formula & symmetry & case & experiment & method & remark & result \\
\hline
orthorhombic Ge1 N2 Ti4 & Cmcm, #63 & - & - & DFT (r2SCAN) & - & crystal density 5.63 g/cm3; E_compound − E_competing phases 46 meV per atom; cohesive energy (E_coh) 6.01 eV atom⁻¹; density of states at the Fermi level 0.46 per eV per atom \\
MgFeV4O12 & P2/m & - & - & r2SCAN+U & the magnetic order is undecided & magnetic moment 0.00 μB per atom \\
AlSb & F-43m & - & smallest direct gap = 2.22 eV & hybrid DFT (HSE06) & - & theoretical direct gap E_g^dir 2.24 eV \\
tetragonal Ag1 La1 O4 Ru1 & P4/mmm, #123 & - & - & DFT (r2SCAN) & - & magnetic moment 0.00 μB per atom \\
tetragonal Al1 Na1 Te2 & I4̄2d, #122 & - & - & r2SCAN+rVV10 & - & magnetic moment 0.00 μB per atom \\
tetragonal ordered In₀.₅Ga₀.₅As & I4̄2d, #122 & - & In0.5Ga0.5As (alloy, F-43m): band gap = 0.72 eV (polycrystal, 300 K, direct, n = 5e16 to 2.5e18 cm-3, photoconductivity) & hybrid DFT (HSE06) & - & theoretical VBM–CBM gap 0.86 eV \\
tetragonal Cr1 Ni2 V1 & I4̄m2, #119 & - & - & DFT (r2SCAN) & - & B_0 181 GPa \\
Mn5BeB2 & I4/mcm & - & - & DFT (r2SCAN) & - & crystal density 6.54 g/cm3; E_compound − E_competing phases 57 meV per atom; cohesive energy (E_coh) 4.26 eV atom⁻¹; density of states at the Fermi level 0.36 per eV per atom \\
monoclinic Hf3 O5 & P2₁, #4 & - & - & DFT (r2SCAN) & - & volume per atom 12.1 A^3/atom \\
hexagonal H1 Mn3 O11 Rh4 & P6̄m2, #187 & - & - & DFT (r2SCAN) & the magnetic order is undecided & magnetic moment 0.00 μB per atom \\
orthorhombic Al1 Se3 Ti1 & P2₁2₁2₁, #19 & - & - & r2SCAN+U+rVV10 & the magnetic order is undecided & largest atomic magnetic moment 0.83 μ_B; magnetic polarization J 0.00 T; E(lowest non-FM order) − E(FM) -2 meV per magnetic atom \\
triclinic Ag2 Cu1 O4 Sb1 & P1, #1 & - & - & r2SCAN+rVV10 & - & volume per atom 13.1 A^3/atom \\
rhombohedral Al1 Co1 O3 & R3̄, #148 & - & - & r2SCAN+U & - & B_0 262 GPa \\
cubic Pd3 Te2 & Ia3̄d, #230 & - & - & DFT (r2SCAN) & - & elastic shear modulus 25 GPa; Young's modulus 69 GPa \\
cubic H6 K1 Mn2 & Fm3̄m, #225 & - & - & DFT (r2SCAN) & - & volume per atom 11.6 A^3/atom \\
monoclinic Cu1 In5 Sr1 & C2/c, #15 & - & - & DFT (r2SCAN) & - & magnetic moment 0.00 μB per atom \\
cubic As4 La3 Li3 & I4̄3d, #220 & - & - & hybrid DFT (HSE06) & - & theoretical VBM–CBM gap 0.80 eV \\
orthorhombic Cu2 O4 Si1 & Fddd, #70 & - & - & PBEsol+DMFT at 600 K & - & proportion of states on the magnetic ions at the poorer edge of the DMFT band gap, defined as 0 if the gap is absent or set by a broad band 66 % \\
hexagonal O4 Sn1 Sr3 & P6₃mc, #186 & - & - & DFT (r2SCAN) & - & magnetic moment 0.00 μB per atom \\
monoclinic Ge1 Mo1 O4 & P2/c, #13 & - & - & hybrid DFT (HSE06) & - & theoretical VBM–CBM gap 1.09 eV \\
monoclinic Cd3 Fe2 Li5 Mn2 Rb7 Se14 & Cm, #8 & - & - & r2SCAN+rVV10 & - & largest atomic magnetic moment 4.12 μ_B; magnetic polarization J 0.00 T; E(lowest non-FM order) − E(FM) -229 meV per magnetic atom \\
hexagonal La1 Ni1 Si1 & P6̄m2, #187 & - & - & DFT (r2SCAN) & - & magnetic moment 0.00 μB per atom \\
In2TaO5 & Cmmm & - & - & DFT (r2SCAN) & - & magnetic moment 0.00 μB per atom \\
orthorhombic O5 W3 & Pnma, #62 & - & - & DFT (r2SCAN) & - & theoretical direct gap E_g^dir 0.08 eV \\
trigonal Ag3 O2 Zn1 & P3̄m1, #164 & - & - & DFT (r2SCAN) & - & heat of formation -0.55 eV atom⁻¹ \\
W4Tc & I4/m & - & - & revTPSS & - & magnetic moment 0.00 μB per atom \\
tetragonal O4 Tc1 Ti1 & I4₁md, #109 & - & - & r2SCAN+U & - & volume per atom 10.8 A^3/atom \\
rhombohedral In₄C₄PH₁₂F₁₃ & R3m, #160 & - & - & hybrid DFT (HSE06) & - & theoretical VBM–CBM gap 1.12 eV \\
hexagonal Mn1 Nb2 S6 Ta1 & P6₃/mcm, #193 & - & - & r2SCAN+rVV10 & - & largest atomic magnetic moment 4.08 μ_B; magnetic polarization J 0.28 T; abs(P(E_F)) 51 %; E(lowest non-FM order) − E(FM) 13 meV per magnetic atom \\
cubic H6 Mg2 Mn1 & Fm3̄m, #225 & double counting: fixed, bands: r2scan, kelvin: 600 & - & r2SCAN+DMFT at 600 K with a fixed double counting, paramagnetic & - & paramagnetic DMFT band gap 0.0 eV; max. long-lived local moment m_z (DMFT, PM phase) 1.01 μ_B; maximum DMFT instantaneous local moment √⟨m_z²⟩ 1.72 μ_B \\
BaCaSi & Pnma & - & - & LAK & - & crystal density 3.41 g/cm3; E_compound − E_competing phases 8 meV per atom \\
Co2Pd2Zn9 & I-43m & - & - & DFT (r2SCAN) & the magnetic order is undecided & magnetic moment 0.00 μB per atom \\